HSE06 hybrid DFT predicts that Cd4Al6O12Te (I-43m) has a calculated band gap of 3.87 eV.

HSE06 hybrid DFT gives tetragonal SnFeCaF₆ (P4₂nm) a calculated band gap of 4.02 eV.

HSE06 hybrid DFT gives hexagonal BiAg₂Sr₂Sb (P6̄m2) a calculated band gap of 0.21 eV.

HSE06 hybrid DFT predicts that rhombohedral CrTe₂F (R3̄m) has a calculated band gap of 0.00 eV.

HSE06 hybrid DFT predicts that tetragonal La₂PbS₄ (I4̄2d) has a calculated band gap of 2.78 eV.

r2SCAN meta-GGA gives La2NiRh4As3 (P-4m2) a calculated band gap of 0.00 eV.

HSE06 hybrid DFT predicts that YIrPdGe2 (I-4m2) has a calculated band gap of 0.00 eV.

HSE06 hybrid DFT gives monoclinic NOCl (P2₁/c) a calculated band gap of 2.75 eV.

r2SCAN meta-GGA gives tetragonal GaIr₅W₄ (P4/mmm) a calculated band gap of 0.00 eV.

HSE06 hybrid DFT gives ZnSiAs2 (R3m) a calculated band gap of 0.00 eV. Experimentally, ZnSiAs2 (I-42d) has a band gap of 1.7 eV.

HSE06 hybrid DFT predicts that orthorhombic AlBa₄SbO₈ (Cmmm) has a calculated band gap of 4.43 eV.

HSE06 hybrid DFT gives monoclinic NpNaCl₅ (C2/c) a calculated band gap of 3.24 eV.

r2SCAN+rVV10 gives orthorhombic PdTe₂Se₄ (Cmmm) a calculated band gap of 0.00 eV.

r2SCAN+rVV10 predicts that monoclinic C₆H₄N₂S₄ (P2₁/c) has a calculated band gap of 2.20 eV.

HSE06 hybrid DFT predicts that AgAsBr4 (C2/c) has a calculated band gap of 2.73 eV.

HSE06 hybrid DFT predicts that monoclinic WAg₃Br₂Cl₆ (C2/m) has a calculated band gap of 0.15 eV.

HSE06 hybrid DFT predicts that monoclinic P₂O₃ (P2₁) has a calculated band gap of 4.16 eV.

r2SCAN meta-GGA gives rhombohedral Pt₂PdLa₃ (R3̄c) a calculated band gap of 0.00 eV.

HSE06 hybrid DFT predicts that triclinic Na₂SiO₂(OH)₂·4H₂O (P1̄) has a calculated band gap of 6.41 eV.

HSE06 hybrid DFT gives hexagonal Cs₃Te₂S (P6̄2m) a calculated band gap of 1.37 eV.

HSE06 hybrid DFT predicts that CuInTe2 (Pmn21) has a calculated band gap of 0.35 eV. In experiments on CuInTe2 (chalcopyrite, I-42d), the band gap is 0.95 eV (298 K).

r2SCAN+rVV10 gives Ag2InSnCl8 (P2/m) a calculated band gap of 0.00 eV.

HSE06 hybrid DFT gives monoclinic PuThNa₂Te₄ (P2/m) a calculated band gap of 0.00 eV.

HSE06 hybrid DFT predicts that Zr2O(AsO4)2 (Cmce) has a calculated band gap of 6.20 eV.

HSE06 hybrid DFT predicts that monoclinic ZnCaRbBr₅ (C2/c) has a calculated band gap of 5.10 eV.

r2SCAN meta-GGA gives cubic AlMgScY (F4̄3m) a calculated band gap of 0.00 eV.

HSE06 hybrid DFT predicts that RbTiI3 (C2/m) has a calculated band gap of 2.42 eV.

HSE06 hybrid DFT predicts that rhombohedral RbSeF₆ (R3̄m) has a calculated band gap of 1.75 eV.

r2SCAN+rVV10 predicts that monoclinic Th₂AcRb₃Te₆ (C2/m) has a calculated band gap of 0.00 eV.

HSE06 hybrid DFT gives monoclinic Li₆HoB₃O₉ (P2₁/c) (remark: 4f levels left out) a calculated band gap of 6.59 eV.

HSE06 hybrid DFT predicts that orthorhombic AlKCs₂Sb₂ (Ibam) has a calculated band gap of 1.67 eV.

HSE06 hybrid DFT predicts that orthorhombic MgPbF₄ (Cmc2₁) has a calculated band gap of 6.36 eV.